First-principles data

When Sc2GaIn3N6 (#8) is calculated with PET-MAD-S 1.6+D3(BJ) (machine-learned potential), the volume is 11 Å³ per atom. We ran SevenNet-l3i5 (machine-learned potential) on CaLaRu2O6 (#225) and found that its volume is 12 Å³ per atom. When CdSiH3F3 (#47) is calculated with DFT (PBEsol), the volume is 14 Å³ per atom. When Cr3Si-type Mo3Si is calculated with PET-OMAD-S (machine-learned potential), the volume is 14 Å³ per atom. Experimentally, Mo3Si (Pm-3n) has a volume of 14.58 Å³/atom (diffraction). When SnSi4C5 (#156) (biaxial ε∥ = -0.75%, (0001) plane) is calculated with GFN1-xTB (tight binding), the volume is 12 Å³ per atom. When InAl3O6 (#8) (biaxial ε∥ = +1%, (001) plane) is calculated with DFT (PBE), the volume is 11 Å³ per atom. When NaNbO3 (#161) (uniaxial strain ∥ [0001]: +1.5%) is calculated with SevenNet-0 (machine-learned potential), the volume is 13 Å³ per atom. In experiments on unstrained NaNbO3 (R3c), the volume is 11.93 Å³/atom (84 K, diffraction). We ran DFT (PBE) on Al5AsSb4 (P4/mmm) and found that its volume is 22 Å³ per atom.